Formula  Symmetry  Case  experiment  Theory  Remark  CBM depth below vacuum [eV]
MgZn3O4  P3m1  (11-20) surface, 6.5 Å film  -  HSE06@PBE  -  3.85
(111)-oriented α-Ge surface  -  hydrogen-terminated film, 13.1 Å thick  -  DFT (PBE)  -  3.84
α-PbO  -  freestanding sheet, 2 ML  -  r2SCAN meta-GGA  -  2.09
orthorhombic GeSe  -  freestanding sheet, 1L  GeSe (Pnma): electron affinity = 4.27 eV (ionisation energy less the band gap)  r²SCAN+rVV10  doubtful: it relaxed to a cell whose proportions differ from the given one's by over 8%  3.33
In2Ga3As5  R3m  (11-20) surface, 6.2 Å film  -  DFT-LDA  -  4.78
BaTe  -  (110) film, about 10 Å thick, with Pb for the outermost Ba  -  r²SCAN+rVV10  -  4.52
(11-20)-oriented CuPt-ordered In0.5Ga0.5P surface  No. 160  8.0 Å thick film  -  r2SCAN meta-GGA  -  3.91
(11-20)-oriented SrBi2O6 surface  No. 162  5.6 Å thick film  -  HSE06 hybrid DFT  -  5.80
(11-20)-oriented ordered In0.2Ga0.8Sb surface  No. 160  8.8 Å thick film  -  DFT (PBE)  -  3.95
Bi2Te2Se  No. 166  freestanding sheet, 1L  -  PBE+D3  -  4.44
Cd3HgCl5Br3  No. 8  freestanding sheet, 1L  -  PBEsol+D3(BJ)  -  4.68
(100)-oriented SnSi2Ge3 surface  No. 31  hydrogen-terminated film, 8.2 Å thick  -  DFT (PBE)  -  3.44
ZrNBr  Pmmn  sheet, 2 layers  -  HSE06@PBE  -  3.92
InAlGaSe2S  -  freestanding sheet  -  r²SCAN+rVV10  doubtful  3.75
SnPtTeSSe2  -  sheet  -  DFT (PBEsol)  doubtful  4.44
(10-10)-oriented wurtzite AlAs surface  -  10.4 Å thick film  AlAs (F-43m): electron affinity = 3.5 eV (300 K)  WC  -  3.88
HfZrS2Se2  No. 8  freestanding sheet, 2 ML  -  DFT-LDA  doubtful  5.52
WSSe  No. 160  freestanding sheet, 1L  -  revPBE  doubtful  3.08
(10-10)-oriented ordered CsCl0.5Br0.5 surface  No. 166  5.9 Å thick film  -  HSE06@PBE  -  1.24
(11-20)-oriented Cd2HgS2Se surface  No. 156  4.3 Å thick film  -  DFT (PBE)  -  4.09
(110)-oriented CaCl2 surface  No. 225  4.7 Å thick film  -  rev-vdW-DF2  -  2.25
ordered AlSe0.5S0.5  No. 160  freestanding sheet, 3 ML  -  PBE+D3(BJ)  doubtful  4.26
WMo2S3Se3  No. 8  freestanding sheet, 1L  -  DFT (PBE)  doubtful  3.79
BiSb5Se3Te6  Cm  sheet, 1 layer  -  revPBE+D3(BJ)  -  4.14